Calculated properties

Cu9ZnGa2 (P4/mmm) was studied in PET-OMat-S (machine-learned potential), where its bulk modulus K equals 119 GPa.
cubic scandium chromium nitride Sc3CrN (Pm-3m, no. 221) was studied in PET-OMat-S (machine-learned potential) (remark: not the ground state), where its bulk modulus K equals 127 GPa.
Within PET-OMat-S (machine-learned potential), trigonal molybdenum platinum silicide MoPt3Si5 (P3m1, no. 156) is found to have a bulk modulus K of 151 GPa.
tetragonal potassium silver hydride KAgH3 (I4/mmm, no. 139) was studied in PBEsol, where its bulk modulus K equals 19 GPa.
Experiment gives AuZn (Pm-3m) a bulk modulus of 131.5 GPa (single crystal, from measured elastic constants). Within PBEsol, monoclinic AuZn intermetallic (P21/m, no. 11) is found to have a bulk modulus K of 142 GPa.
monoclinic molybdenum palladium selenide MoPdSe4 (P21/c, no. 14) was studied in r2SCAN, where its bulk modulus K equals 107 GPa.
Within PBEsol, orthorhombic Pd6CuAl2 intermetallic (Fmmm, no. 69) is found to have a bulk modulus K of 184 GPa.
VPO5 (P4/nmm) (started as P4/n) was studied in r2SCAN, where its bulk modulus K equals 69 GPa.
Within r2SCAN, AgTlO2 (R-3m) is found to have a bulk modulus K of 105 GPa.
tetragonal AgIn3As2S2 (P-4m2, no. 115) was studied in LDA, where its bulk modulus K equals 65 GPa.
Within GAM, Cu3PS4 (P-43m) is found to have a bulk modulus K of 57 GPa.
LiAgAl2Se4 (I-4) was studied in PBEsol, where its bulk modulus K equals 49 GPa.
Within EAM (force field), Co4PdPt3 (P-6m2) is found to have a bulk modulus K of 229 GPa.
monoclinic AsFCl2 (Cm, no. 8) was studied in r2SCAN+D3(BJ) (remark: doubtful: it relaxed to a cell whose proportions differ from the given one's by over 8%), where its bulk modulus K equals 9 GPa.
Within PBEsol, tetragonal thallium sodium silver oxide TlNa2AgO2 (I4/mmm, no. 139) is found to have a bulk modulus K of 47 GPa.
Within r2SCAN+D3(BJ), orthorhombic AlOBr (Pmmn, no. 59) is found to have a bulk modulus K of 52 GPa.
tetragonal Zr8NiPdGa2 intermetallic (P422, no. 89) was studied in MACE-MPA-0 (machine-learned potential), where its bulk modulus K equals 107 GPa.
tetragonal NbNi4Pd2Zn intermetallic (P-4m2, no. 115) was studied in MACE-MPA-0 (machine-learned potential), where its bulk modulus K equals 176 GPa.
Mg2SnTe3 (P-3m1) was studied in MACE-MPA-0 (machine-learned potential), where its bulk modulus K equals 40 GPa.
Within PBEsol, LaIr2Al2 (I4/mmm) is found to have a bulk modulus K of 126 GPa.
Within PBEsol, tetragonal Pb5SnSe3S3 (P4/mmm, no. 123) is found to have a bulk modulus K of 57 GPa.
hexagonal lithium tantalum telluride LiTaTe2 (P63/mmc, no. 194) was studied in optB88-vdW, where its bulk modulus K equals 56 GPa.
Within r2SCAN, trigonal manganese titanium antimonide MnTiSb2 (P-3m1, no. 164) (in the MnHfSb2 lattice) is found to have a bulk modulus K of 52 GPa.
tetragonal calcium scandium oxide Ca2Sc2O5 (P4/mmm, no. 123) was studied in rigid-ion Morse (force field), where its bulk modulus K equals 135 GPa.